PBEsol run on chalcopyrite zinc germanium arsenide, +2% biaxial strain parallel to (100) finished: volume = 22.8 Å³/atom; vs experiment: unstrained ZnGeAs2 (I-42d): volume 22.40 Å³/atom (diffraction)
r2SCAN+rVV10 run on tetragonal CSe₂ (carbon diselenide) (P4₂/mnm), p = 4 GPa, P41212 before relaxation finished: volume = 23.4 Å³/atom
HSE12s run on Cd2Hg4S3Se3 (P3m1) finished: volume = 27.4 Å³/atom
BLYP run on CoCu2 (P-3m1) finished: volume = 12.1 Å³/atom
SOGGA run on hexagonal Y₃FeMg₅ (P-62m) (remark: not the ground state) finished: volume = 24.0 Å³/atom
SevenNet-0+D3(BJ) (machine-learned potential) run on orthorhombic ordered W₀.₇₅Mo₀.₂₅S₂ (Imm2), -2% biaxial strain parallel to (010) finished: volume = 16.7 Å³/atom
PBEsol run on Ta2AlC MAX phase (P63/mmc), at 15 GPa finished: volume = 13.2 Å³/atom
r2SCAN+rVV10 run on rhombohedral PbSiC₃ (R3m) finished: volume = 12.5 Å³/atom